Formula  Space group  Case  Theory  Remark  Result  experimental value
Rb  Im-3m  -  PBEsol  -  volume 87 Å³/atom  volume 87.10 Å³/atom (5 K, diffraction)
InPtSn  F-43m  -  PET-OMat-S (machine-learned potential)  -  volume 23 Å³/atom  -
HfSe2SnTe2  -  nanosheet, -1% biaxial strain in its plane  PBEsol  -  mean distance to the nearest neighbour 2.719 Å; height between the outermost atoms 3.436 Å; shortest distance from Te to its first shell of neighbours 2.894 Å; longest distance from Te to its first shell of neighbours 2.941 Å  -
ordered Ga0.8Al0.2P  I-4m2  -  GFN1-xTB (tight binding)  -  shear modulus (Hill average) 38.94 GPa; Young's modulus (Hill average) 98.29 GPa; elastic constant C11 127.9 GPa; elastic constant C12 28.09 GPa; elastic constant C13 50.89 GPa; elastic constant C33 103.6 GPa  -
ordered WSe1.5Te0.5  -  nanosheet, -1% biaxial strain in its plane  HSE06  doubtful  electron affinity 3.6 eV  -
GeO  Cmc21  at 2 GPa  rev-vdW-DF2  -  longest distance from O to its first shell of neighbours 2.000 Å; change in volume -6.187 %  -
CoRuNi2  C2/m  -  PBE  -  volume 12 Å³/atom  -
Na5LiF6  C2/m  -1.5% uniaxial strain along [100]  PBE  -  longest distance from F to its first shell of neighbours 2.378 Å; mean transverse strain 0.386 %  -
CuNiZn2  Pmmm  -  AM05  -  density of states within about 0.2 eV of the Fermi level 0.391 states/eV per atom; mean Fermi velocity 6.706 10⁵ m/s; shear modulus (Hill average) 49.96 GPa; Young's modulus (Hill average) 135.0 GPa; Poisson's ratio (Hill average) 0.351; longitudinal speed of sound in a polycrystal 4.965 km/s  -
AgBrInP  I212121  -  HSEsol  -  theoretical band gap 1.3 eV  -
ordered CrI0.5Br2.5  -  nanosheet, +2% biaxial strain in its plane  PBEsol  -  largest spin moment on one atom 2.771 μB; energy relative to the unstrained cell 4.355 meV/atom; mean in-plane stress, positive in tension 0.760 N/m  -
Al4AsP2Sb  Pmm2  +1.5% uniaxial strain along [001]  GFN1-xTB (tight binding)  -  energy relative to the unstrained cell 0.888 meV/atom; uniaxial stress, positive in tension 0.872 GPa  -
In2AlPSb2  Cm  -0.8% biaxial strain in the (001) plane  PBE  -  lattice constant a 14.49 Å; lattice constant b 4.369 Å; lattice constant c 12.57 Å; density 4.874 g/cm³; mean distance to the nearest neighbour 2.637 Å; shortest distance from P to its first shell of neighbours 2.425 Å  -
O3ScY  Pm-3m  -  WC  -  theoretical band gap 2.4 eV  O3ScY (phase not stated): band gap 5.8 eV (film, co-sputtered on Ge)
TaNbP2  Imm2  -0.8% biaxial strain in the (001) plane  PBEsol  -  volume 15 Å³/atom  -
O6Pb2TiZr  Fm-3m  -  PBEsol  without LO-TO splitting  highest zone-center phonon frequency 820 cm-1  -
Si3C  P-4m2  +3.6% biaxial strain in the (001) plane, other dimensions held  LDA  -  lowest optical phonon at the zone centre (negative if imaginary) 201.9 cm⁻¹  -
Cu6TaNbSe8  P-42m  -  HSE06  -  theoretical band gap 2.3 eV  -
half-Heusler TiPtGe  F-43m  -  PBEsol  -  lattice constant a 5.915 Å; density 10.13 g/cm³; mean distance to the nearest neighbour 2.561 Å  a = 5.935 Å (powder, diffraction)
HfN4Si2  Pm  at 10 GPa  PBEsol  doubtful  mean electron effective mass 0.82 m_e  -
ordered Ge0.5Si2.5N4  Pm  +2.25% biaxial strain in the (001) plane, other dimensions held  GFN1-xTB (tight binding)  -  theoretical smallest direct gap 3.614 eV  -
CeMg2Si2-type As2BaPd2  -  -  LDA  -  density of states within about 0.2 eV of the Fermi level 0.435 states/eV per atom  -
BaTiO3  Amm2  +1.2% biaxial strain in the (100) plane  PBE  -  lowest optical phonon at the zone centre (negative if imaginary) 127.1 cm⁻¹  -
Mn3Si2V3  Pm  -  PBEsol  -  mean distance from the Si site to its 12 nearest neighbours 2.559 Å  -